Simulation summary

CaGa2As2O7 [R32, no. 155]; PBEsol; average electron effective mass: 1.58 m_e
α-Zn2V2O7, ε_[001] = -1.5%, uniaxial; r2SCAN; E_strained − E_unstrained: 1.086 meV per atom; uniaxial stress σ (positive in tension): -1.738 GPa
HfTiGa2Sb2 [Imma]; WC; calculated electronic band gap: 0.00 eV
Ba2H3Br [P-3m1]; PBEsol; formation energy from the elements: -1.07 eV/atom
ScZr4Mg [Cmmm]; PBEsol; lowest q = 0 optical phonon frequency ν_opt (minus sign if imaginary): 31.98 1/cm
Cd5STe4 [I-4m2, no. 119]; r²SCAN50; calculated minimum vertical band gap: 3.737 eV
NiCuIn4 [P4/mmm], at 6 GPa; LDA; D(E) averaged from about 0.2 eV below to about 0.2 eV above E_F: 0.334 states/eV per atom
rutile GeO2 [P42/mnm], -2% uniaxial strain along [001]; PBEsol; volume: 9.4 Å³ per atom [measured: unstrained GeO2 (P42/mnm): volume = 9.26 Å³/atom (diffraction)]
defect chalcopyrite MgGa2Se4; PET-MAD-S 1.6 (machine-learned potential); bulk modulus B_0: 37 GPa
InGaAlSbP4 [Pm, no. 6]; optPBE-vdW; D(E) averaged from about 0.4 eV below to about 0.4 eV above E_F: 0.161 states/eV per atom
SrSnS2 [P4/mmm, no. 123]; HSE06; Θ_D (elastic): 299.6 K
K2MoO2S2 [C2/c]; HSE06; calculated minimum vertical band gap: 3.260 eV
rock-salt SnSe [Fm-3m], -4.5% uniaxial strain along [111]; HSE06; volume: 26.6 Å³ per atom [measured: unstrained SnSe (Fm-3m): volume = 27.27 Å³/atom (diffraction)]
LiAgS [Cmme, no. 67]; DD-PBE0+SOC; calculated electronic band gap: 2.91 eV
CsYCdBr6 [P312, no. 149]; LDA; stiffness matrix element C33: 9.36 GPa; stiffness matrix element C44: 6.98 GPa; Poisson's ratio (Hill): 0.357; longitudinal wave velocity of the polycrystalline aggregate: 1.973 km/s; aggregate shear-wave velocity V_S: 0.931 km/s; Θ_D (elastic): 93.28 K
L12 Ni3Fe, ε_[110] = -1%, uniaxial; r2SCAN; D(E) averaged from about 0.2 eV below to about 0.2 eV above E_F: 0.587 states/eV per atom; average band velocity magnitude at E_F: 3.883 10⁵ m/s; near-E_F spin polarization: -55.57 %; largest single-site spin moment (m_max): 3.206 μB; E_strained − E_unstrained: 1.075 meV per atom; uniaxial stress σ (positive in tension): -3.159 GPa [measured: unstrained Ni3Fe (Pm-3m): ordered moment = 2.97 μB (for Fe, neutron diffraction)]
Ca4BiTe2Br [I4/mmm, no. 139], pressure: 0.5 GPa; r2SCAN; volume: 31.9 Å³ per atom
AgAlSn [F-43m], on the lattice of PtAlSn; r2SCAN; D(E) averaged from about 0.2 eV below to about 0.2 eV above E_F: 0.261 states/eV per atom; average band velocity magnitude at E_F: 11.20 10⁵ m/s; ħω_p (directional average): 6.712 eV; direction-averaged ρλ: 13.03 10⁻¹⁶ Ω m²
LiAgIn2S4 [I-4], on the lattice of LiAgGa2S4; r2SCAN; avg. NN distance r_NN: 2.329 angstrom; mean distance d_avg of the 4 nearest atoms from the In site: 2.412 angstrom
Cu4LiI5 [R-3m, no. 166]; PBEsol; D(E) averaged from about 0.2 eV below to about 0.2 eV above E_F: 0.254 states/eV per atom
AgCu8 [I4/mmm, no. 139]; BEEF-vdW; D(E) averaged from about 0.2 eV below to about 0.2 eV above E_F: 0.300 states/eV per atom
Ti2NbZn [I4/mmm, no. 139]; PET-OMat-S (machine-learned potential); volume: 16.6 Å³ per atom
Mn2As [P4/nmm, no. 129], fixed Mn2Sb cell; MS-B86bl; D(E) averaged from about 0.2 eV below to about 0.2 eV above E_F: 0.662 states/eV per atom; near-E_F spin polarization: -29.78 %; largest single-site spin moment (m_max): 4.095 μB [measured: unstrained Mn2As (P4/nmm): ordered moment = 3.5 μB (for Mn, neutron powder diffraction)]
Y2MnRe3Al4C2 [Fmmm, no. 69], fixed Y2MnFe3Al4C2 cell; rMS-RPBEl; total magnetic moment per atom: 0.12 μ_B/atom